First-principles data

trigonal CaZn2Sb2 [P-3m1] by PET-MAD-S 1.6 (machine-learned potential) → average volume per atom 25.5 Å³ per atom [measured: volume = 25.50 Å³/atom (diffraction)]
monoclinic Mg2SiGeO6 [C2/m] by PBEsol → average volume per atom 8.7 Å³ per atom
triclinic FeAu2Ag6 [P-1] by MACE-MPA-0 (machine-learned potential) → average volume per atom 17.4 Å³ per atom
tetragonal InGa2Al2N5 [I4mm] by HSE06 → average volume per atom 9.7 Å³ per atom
orthorhombic Zr2Cu3Al [Fmmm] by r2SCAN → average volume per atom 15.8 Å³ per atom
rhombohedral ScInGaCrO6 [R3] by PET-OMat-S (machine-learned potential) → average volume per atom 11.4 Å³ per atom
monoclinic Ca2Sc3Se6 [C2/m] by PBEsol → average volume per atom 23.5 Å³ per atom
monoclinic ordered InTe0.75S0.25 [Pm] by PBEsol → average volume per atom 28.0 Å³ per atom
tetragonal Mg4PdAl [I422] by MACE-MPA-0 (machine-learned potential) → average volume per atom 19.8 Å³ per atom
monoclinic GaIn3P3As [Pm] by MACE-MPA-0+D3(BJ) (machine-learned potential) → average volume per atom 25.1 Å³ per atom
monoclinic VIr [C2/m] by PBEsol → average volume per atom 13.5 Å³ per atom [measured: VIr (P4/mmm): volume = 14.00 Å³/atom (diffraction)]
orthorhombic silver antimony sulfide (AgSbS2) [Pnma] by PET-MAD-S 1.6 (machine-learned potential) → average volume per atom 24.0 Å³ per atom [measured: AgSbS2 (C2/c): volume = 23.17 Å³/atom (diffraction)]
monoclinic Sc4CNS2 [P2/m] by r2SCAN → average volume per atom 14.7 Å³ per atom
SrAcO2I [I4mm] by r2SCAN → average volume per atom 25.8 Å³ per atom
orthorhombic YHfIr2 [Immm] by SG4 → average volume per atom 18.1 Å³ per atom
tetragonal In2ScPd3 [P4/mmm] by PBEsol → average volume per atom 17.2 Å³ per atom